At the HSE06@PBE level, Ge3O8Si [C2/m] (under uniaxial strain of +1.5% in the [100] direction) shows a calculated smallest direct gap of 4.115 eV.
According to HSE06@PBE, C6Si5Sn [C2] (+2.4% biaxial strain parallel to (100)) has a calculated smallest direct gap of 2.273 eV.
At the revPBE+D3(BJ) level, AlCl3 [C2/m] (+1% biaxial strain parallel to (001)) shows a calculated smallest direct gap of 5.199 eV.
According to DFT (PBE), ZrPCl [P3m1] (+2.4% biaxial strain in the (0001) plane) has a calculated smallest direct gap of 1.901 eV.
At the HSE06@PBE level, GeO6Si2 [C222] (-1% biaxial strain parallel to (100)) shows a calculated smallest direct gap of 6.688 eV.
At the HSE06@PBE level, rock-salt MgSe (under uniaxial strain of +0.75% in the [110] direction) shows a calculated smallest direct gap of 3.288 eV. In the lab, unstrained MgSe (zincblende, F-43m) shows a band gap of 4.0 eV.
At the DFT (PBEsol) level, a 2D sheet of Bi4PbSnTe8 (remark: doubtful: the gap is so narrow that the bands may be crossed or inverted) shows a calculated smallest direct gap of 0.282 eV.
According to r2SCAN meta-GGA, cubic K2SnBr6 [Fm-3m] has a calculated smallest direct gap of 1.492 eV.
At the HSE06@PBE level, HfLi2MoO6 [R3] shows a calculated smallest direct gap of 4.434 eV.
According to HSE06 hybrid DFT, HfSSe [P3m1] has a calculated smallest direct gap of 2.464 eV.
According to HSE06@PBE, Hf2PtS8Sn [P2/m] (under uniaxial strain of -1.6% in the [100] direction) has a calculated smallest direct gap of 1.592 eV.
According to GW (G0W0@PBE), AlBN2 [P3m1] (-1% biaxial strain parallel to (0001)) has a calculated smallest direct gap of 6.750 eV.
According to vdW-DF2, O6SnSr2Zr [Pmna] has a calculated smallest direct gap of 1.719 eV.
According to PBE0@PBE, MoSe4Te4W3 [Pmm2] (-1.5% biaxial strain parallel to (010)) has a calculated smallest direct gap of 1.877 eV.
According to r2SCAN meta-GGA, P2SiSn [P3m1] has a calculated smallest direct gap of 1.400 eV.
At the HSE06 hybrid DFT level, AgBr4Cu3 [P-43m] shows a calculated smallest direct gap of 2.063 eV.
At the DFT-LDA level, GaAl3B2N6 [P3m1] (at 4 GPa) shows a calculated smallest direct gap of 3.893 eV.
According to HSE06@PBE, CdSe2Zn [P-4m2] has a calculated smallest direct gap of 1.543 eV. Experimentally, CdSe2Zn (alloy, F-43m) has a band gap of 2.1 eV (experimental value quoted from Adachi's 2009 compilation).
According to vdW-DF-cx, Li5NbO5 [C2/m] has a calculated smallest direct gap of 3.110 eV.
According to GW (G0W0@PBE), 1T-SnSe2 [P-3m1] (-2.25% uniaxial strain along [0001]) has a calculated smallest direct gap of 1.066 eV. Experiment gives unstrained SnSe2 (CdI2 type, P-3m1) a smallest direct gap of 1.97 eV (single crystal, 77 K, allowed direct transitions, optical absorption edge).
At the GLLB-SC level, AsIn3P2 [P3m1] shows a calculated smallest direct gap of 0.734 eV.
According to PW91, BrCl2Na3 [I4/mmm] (+1% biaxial strain parallel to (110)) has a calculated smallest direct gap of 4.575 eV.
At the HSE06@PBE level, vacancy-ordered double perovskite Cs2TeCl6 [Fm-3m] shows a calculated smallest direct gap of 3.637 eV.
At the DFT (PBEsol) level, Ba2O6PbZr [I4/m] (+1.6% biaxial strain parallel to (001)) shows a calculated smallest direct gap of 2.054 eV.